DFT results

formula & symmetry & system & experiment & method & remark & result \\
\hline
lanthanum scandium tantalum oxide La$_2$ScTaO$_7$ & Cmmm & - & - & GGA-PBE & - & hole eff. mass (directional harmonic avg.) 1.268 m0 \\
MgO (magnesium monoxide) & P4$_2$/mnm & fixed ZnO cell & - & PET-OMat-S (machine-learned potential) & - & lowest ω$_{opt}$(Γ) (< 0 if imaginary) 106.6 1/cm \\
Pt-Ag compound Pt$_3$Ag & Cmmm & -1.5% uniaxial deformation along [001] & - & GGA-PBE & doubtful & Fermi velocity averaged over the Fermi surface 4.713 10⁵ m/s \\
ordered Sn$_{0.5}$Ge$_{0.5}$ & F$\bar{4}$3m & [110]–[001] shear strain: +2.25% & - & GFN1-xTB (tight binding) & - & strain energy per atom 1.052 meV/atom; shear stress 0.569 GPa \\
AlAsInP & Pmm2 & - & - & PET-MAD-S 1.6+D3(BJ) (machine-learned potential) & - & cell volume per atom 23.9 Å³/atom \\
AgGaS2 & Pmn21 & on the lattice of InGaS2 & - & PET-MAD-S 1.6 (machine-learned potential) & - & maximum zone-centre vibrational frequency of the computational cell 436.1 1/cm \\
dhcp aluminium & - & - & Al (Fm-3m): volume 16.41 Å³/atom (diffraction) & r²SCAN & - & cell volume per atom 16.0 Å³/atom \\
As$_2$GaIn$_3$N$_2$ & R3m & - & - & GGA-PBE & - & cell volume per atom 21.0 Å³/atom \\
WPtS2Se2 & C2/m & at 1 GPa & - & r2SCAN+rVV10 & - & maximum distance from Pt to its first-shell neighbors 2.543 Å; relative volume change -2.652 % \\
GaGe$_2$ScTe$_5$ & P3m1 & (0001) biaxial strain, ε = -1% & - & LDA & - & density of states within about 0.2 eV of the Fermi energy 0.399 states/eV per atom \\
RuCoIr2Si8 & P2/m & +3% uniaxial strain along [010] & - & r²SCAN & - & cell volume per atom 14.5 Å³/atom \\
VP$_2$ (vanadium diphosphide) & C2/m & - & - & GGA-PBEsol & - & average of the 11 shortest interatomic distances from the V site 2.585 Å \\
FeLiO$_8$S$_2$ & C2/m & at 6 GPa & - & GGA-PBEsol & - & magnetization M 0.42 μ_B/atom \\
cristobalite-type boron arsenate & - & (110) biaxial strain, ε = +3% & - & GGA-PBEsol & - & strain energy per atom 7.007 meV/atom; half-trace of the in-plane stress tensor (compression negative) 3.508 GPa \\
Ge$_2$PdPt$_3$Si$_2$ & Pm & -0.8% uniaxial deformation along [001] & - & r²SCAN & - & density of states within about 0.2 eV of the Fermi energy 0.231 states/eV per atom; strain energy per atom 0.523 meV/atom; σ$_{uniaxial}$ (tensile > 0) -1.295 GPa \\
PbSnCTe & R3m & - & - & rev-vdW-DF2 & - & density ρ 7.727 g/cm3; mean nearest-neighbour distance 2.400 Å; cell parameter a 3.518 Å; lattice parameter c 28.00 Å; average of the 3 shortest interatomic distances from the Te site 3.313 Å \\